1. (11-20)-oriented HgZnTe2 surface in R3m, 8.8 Å film: HSE06 VBM depth below vacuum 5.48 eV
2. CoFe in R-3m, (11-20) surface, 8.9 Å film: LDA density of states N(E) averaged over approximately E_F ± 0.2 eV 1.317 states/eV per atom, electron spin polarization in an energy window around E_F -50.23 %, max. atomic spin moment m_s 2.813 μ_B
3. (11-20)-oriented CoCu surface in P-6m2, 6.1 Å film: PBE (remark: doubtful: it includes the strain energy of another functional's geometry) specific surface energy 2.44 J/m^2
4. 3R-MoS2 in R3m, sheet, 3 layers: LDA (remark: doubtful) VBM depth below vacuum 5.37 eV [experiment: MoS2 (2H monolayer, P63/mmc): ionisation energy 6.02 eV (monolayer, UPS)]
5. LaPd2As2 in I4/mmm: PBE lattice parameter a 4.351 angstrom, c 10.56 angstrom, theoretical density 8.335 g/cc, average nearest-neighbor distance ⟨d_NN⟩ 2.712 angstrom, smallest interatomic separation 2.545 angstrom
6. SnPtS4, isolated sheet: PBE conduction-band effective mass 0.54 m0
7. HfNbMo2Co4Si4 in Pm: WC (remark: doubtful: the average over energy may be far from the value at the Fermi level itself, and can even change the other way) density of states N(E) averaged over approximately E_F ± 0.4 eV 0.635 states/eV per atom
8. HfAl3 in C2/m, neutral hafnium vacancy (V_Hf), 32-atom cell: optB88-vdW density of states N(E) averaged over approximately E_F ± 0.4 eV 0.300 states/eV per atom
9. (11-20)-oriented YSeH surface in P-6m2, 5.7 Å film: PBE (remark: doubtful: it includes the strain energy of another functional's geometry) specific surface energy 1.11 J/m^2
10. (001)-oriented GeSi3 surface in P2/m, 6.7 Å film, hydrogen-capped: MACE-MPA-0 (machine-learned potential) excess energy per unit surface area vs. the bulk and free H2 molecules 0.132 J/m^2
11. monoclinic MoTe2, isolated sheet, 1 layer: PBE+D2 electron work function 4.41 eV [experiment: MoTe2 (1T' (monoclinic), P21/m): work function 4.5 eV (film, UPS)]
12. HfNb2VC4 in R3m: PBE density of states N(E) averaged over approximately E_F ± 0.4 eV 0.400 states/eV per atom
13. SiSn in Ama2, arsenic substituting for silicon (As_Si) (3-fold site), 1 in 16: PBE density of states N(E) averaged over approximately E_F ± 0.4 eV 0.402 states/eV per atom
14. C54 TiSi2 in Fddd: PET-OMAD-S (machine-learned potential) volume 13.8 A^3/atom [experiment: volume 14.14 Å³/atom (diffraction)]
15. Cd3Al2SnO8 in Cm, neutral oxygen vacancy (V_O) (site 8 of 8), 28-atom cell, from the pure elements: PBEsol formation energy E_f 2.14 eV
16. HfTaZr2Nb4W4 in Pmm2: LDA theoretical density 12.66 g/cc, average nearest-neighbor distance ⟨d_NN⟩ 2.803 angstrom, lattice parameter a 5.307 angstrom, unit cell dimension b 5.379 angstrom, c 7.575 angstrom, average distance from Hf to its 16 nearest neighbors 3.167 angstrom
17. Sc4AlInN6 in C2/m: PBE (remark: doubtful: it includes the strain energy of another functional's geometry) mixing enthalpy with respect to Immm Sc2InN3 and Immm Sc2AlN3 8.847 meV/atom
18. (10-11)-oriented BeF2 surface in P6_222, 13.3 Å film: SCAN VBM depth below vacuum 9.35 eV
19. wurtzite CdS, gold substituting for cadmium (Au_Cd), under -0.8% of biaxial strain in the (0001) plane, 1 in 18: PBE (remark: doubtful) total spin moment m_s of the cell 0.926 μ_B
20. perovskite KMgF3 in Pm-3m: PBE conduction-band effective mass 0.52 m0
21. 6R-CaSi2 in R-3m: r2SCAN density of states N(E) averaged over approximately E_F ± 0.4 eV 0.140 states/eV per atom
22. Pb2MoWO8 in I-4: PBEsol volume 14.8 A^3/atom
23. K4HfZrF12 in C2: PBEsol mixing enthalpy with respect to C2/c K2HfF6 and C2/c K2ZrF6 0.003 meV/atom
24. Cs3AgO in P63/mmc: PBEsol conduction-band effective mass 0.59 m0